DFT results

DFT (PBE) gives tin-site indium in SnGeO4 (P21/c, no. 14) (In doping level: 16.7%) a lattice parameter a of 5.558 Å, a b of 4.701 Å, a unit-cell parameter c of 5.565 Å, a ⟨d⟩ from the doped site to its 6 NNs of 2.144 Å and a ΔV_atom/V_atom of 0.805 %.
r2SCAN+D3(BJ) predicts that GeSSe (P-3m1, no. 164) has a lattice parameter a of 3.500 Å and a unit-cell parameter c of 12.03 Å.
DFT (PBE) predicts that aluminum-site zinc in AlVO4 (aluminium vanadate) (I-4m2, no. 119) (1-in-5 replacement) has a lattice parameter a of 3.720 Å, a unit-cell parameter c of 9.332 Å, a ⟨d⟩ from the doped site to its 6 NNs of 2.088 Å and a ΔV_atom/V_atom of 3.231 %.
DFT (PBE) gives HfNbN2 (P-6m2, no. 187) a lattice parameter a of 3.049 Å and a unit-cell parameter c of 5.551 Å.
r2SCAN+D3(BJ) gives Sb substituting for W (next to 3 S, 2 Se and 1 Te) in W5S4Se2Te4 (Cm) (10% Sb) a lattice parameter a of 19.35 Å, a b of 3.415 Å, a unit-cell parameter c of 10.21 Å, a ⟨d⟩ from the doped site to its 6 NNs of 2.715 Å and a ΔV_atom/V_atom of 3.509 %.
DFT (PBEsol) predicts that Fe substituting for Ru in Ru2NiAl3 (Cmmm) (25% Fe) has a lattice parameter a of 4.076 Å, a b of 12.25 Å, a unit-cell parameter c of 2.992 Å, a ⟨d⟩ from the doped site to its 14 NNs of 2.690 Å and a ΔV_atom/V_atom of -2.186 %.
DFT (PBE) gives nitrogen-site oxygen (site 2 of 4) in GeSi2N4 (Cc, no. 9) (1-in-16 replacement) a lattice parameter a of 6.589 Å, a b of 9.456 Å, a unit-cell parameter c of 5.738 Å, a ⟨d⟩ from the doped site to its 3 NNs of 1.883 Å and a ΔV_atom/V_atom of 1.525 %.
DFT (PBE) gives HfZrN2 (P-6m2, no. 187) a lattice parameter a of 3.173 Å and a unit-cell parameter c of 5.473 Å.
PBE+D3(BJ) predicts that magnesium-site indium in MgAl2SiO6 (P-3m1, no. 164) (1-in-4 replacement) has a lattice parameter a of 2.969 Å, a unit-cell parameter c of 13.41 Å, a ⟨d⟩ from the doped site to its 6 NNs of 2.131 Å and a ΔV_atom/V_atom of 0.742 %.
DFT (PBEsol) gives antimony-site tin in LiSbS2 (C2/c, no. 15) (12.5% Sn-doped, +0.5% (100) epitaxial strain ({112} in tetragonal indexing)) a lattice parameter a of 7.564 Å, a b of 7.634 Å, a unit-cell parameter c of 6.627 Å, a ⟨d⟩ from the doped site to its 6 NNs of 2.737 Å and a ΔV_atom/V_atom of -0.393 %.
DFT (PBEsol) gives lutetium-site hafnium in LuN (lutetium nitride) (I4/mmm, no. 139) (biaxial ε∥ = -0.8% on (001), 6.25% Hf) a lattice parameter a of 3.296 Å, a unit-cell parameter c of 4.687 Å, a ⟨d⟩ from the doped site to its 6 NNs of 2.259 Å and a ΔV_atom/V_atom of -0.572 %.
DFT (PBE) predicts that aluminum-site gold in TaAl3 (tantalum trialuminide) (Pm-3m, no. 221) (1-in-24 replacement) has a lattice parameter a of 4.003 Å, a ⟨d⟩ from the doped site to its 12 NNs of 2.849 Å and a ΔV_atom/V_atom of 0.228 %.
DFT (PBEsol) gives LiNbO3-type zinc metatitanate a lattice parameter a of 5.074 Å and a unit-cell parameter c of 13.71 Å. As measured, ZnTiO3 (R3c) has a = 5.095, c = 13.718 Å (powder X-ray diffraction).
DFT (PBEsol) predicts that Ta substituting for Ti in Ti2WAl9 (P4/mmm) (1 in 4) has a lattice parameter a of 3.972 Å, a unit-cell parameter c of 11.68 Å, a ⟨d⟩ from the doped site to its 12 NNs of 2.814 Å and a ΔV_atom/V_atom of 0.242 %.
DFT (PBE) predicts that gallium-site titanium in InGaS3 (Cm, no. 8) (Ti doping level: 16.7%) has a lattice parameter a of 13.03 Å, a b of 3.879 Å, a unit-cell parameter c of 5.607 Å, a ⟨d⟩ from the doped site to its 4 NNs of 2.349 Å and a ΔV_atom/V_atom of 1.220 %.
DFT (PBE) predicts that zinc-site indium in CuZnS2 (P-4m2, no. 115) (In doping level: 12.5%) has a lattice parameter a of 3.770 Å, a unit-cell parameter c of 5.450 Å, a ⟨d⟩ from the doped site to its 4 NNs of 2.484 Å and a ΔV_atom/V_atom of 1.803 %.
PBE+D3(BJ) gives molybdenum-site vanadium (site 1 of 3) in NbMo3S8 (Pmm2, no. 25) (1-in-6 replacement) a lattice parameter a of 3.192 Å, a b of 11.84 Å, a unit-cell parameter c of 5.531 Å, a ⟨d⟩ from the doped site to its 6 NNs of 2.355 Å and a ΔV_atom/V_atom of -0.539 %.
r2SCAN+D3(BJ) predicts that selenium-site bromine (site 2 of 3) in W2Mo2S5Se3 (P3m1, no. 156) (1-in-9 replacement) has a lattice parameter a of 3.213 Å, a unit-cell parameter c of 25.29 Å, a ⟨d⟩ from the doped site to its 3 NNs of 2.639 Å and a ΔV_atom/V_atom of 0.000 %.
DFT (PBE) predicts that aluminum-site mercury (site 2 of 2) in D022 zirconium trialuminide (I4/mmm, no. 139) (1-in-27 replacement) has a lattice parameter a of 3.971 Å, a unit-cell parameter c of 9.054 Å, a ⟨d⟩ from the doped site to its 12 NNs of 2.972 Å and a ΔV_atom/V_atom of 0.886 %.
DFT (r2SCAN) predicts that carbon-site oxygen in Zr2CN (P4/mmm, no. 123) (1-in-8 replacement) has a lattice parameter a of 3.284 Å, a unit-cell parameter c of 4.641 Å, a ⟨d⟩ from the doped site to its 6 NNs of 2.397 Å and a ΔV_atom/V_atom of -0.323 %.
DFT (LDA) predicts that InGa2AlO6 (R3, no. 146) has a lattice parameter a of 5.027 Å and a unit-cell parameter c of 13.46 Å.
DFT (r2SCAN) predicts that Ge3Si13 (P1) has a lattice parameter a of 3.877 Å, a b of 6.713 Å and a unit-cell parameter c of 12.83 Å.
DFT (PBEsol) predicts that copper-site iron in theta-Al2Cu (I4/mcm, no. 140) (1-in-8 replacement) has a lattice parameter a of 5.997 Å, a unit-cell parameter c of 4.787 Å, a ⟨d⟩ from the doped site to its 10 NNs of 2.470 Å and a ΔV_atom/V_atom of -0.898 %.
DFT (LDA) gives AuZr2 (I4/mmm, no. 139) a lattice parameter a of 3.246 Å, a unit-cell parameter c of 11.43 Å, a density ρ of 10.47 g/cm^3, a mean nearest-neighbour (NN) spacing of 2.932 Å and a closest atom–atom distance of 2.932 Å. Measurements on it find a = 3.272, c = 11.5 Å (diffraction).